orthorhombic Li2Mo2O5(SeO3)2 (Pmn21, no. 31); HSE06; lattice constant a: 8.300 Å; lattice constant b: 16.789 Å; lattice constant c: 19.400 Å
orthorhombic Sr4V2O4(Se2O5)(SeO3)4 (Fdd2, no. 43); r2SCAN+rVV10; calculated least direct gap: 2.97 eV; vs expt.: band gap = 2.66 eV (powder, UV-vis diffuse reflectance)
zircon-type TbVO4; PBE0 (remark: 4f levels left out); calculated least direct gap: 5.36 eV
orthorhombic Ba3P3O10Cl (Pca21, no. 29), r²SCAN-relaxed geometry; G0W0@HSE06; calculated least direct gap: 8.86 eV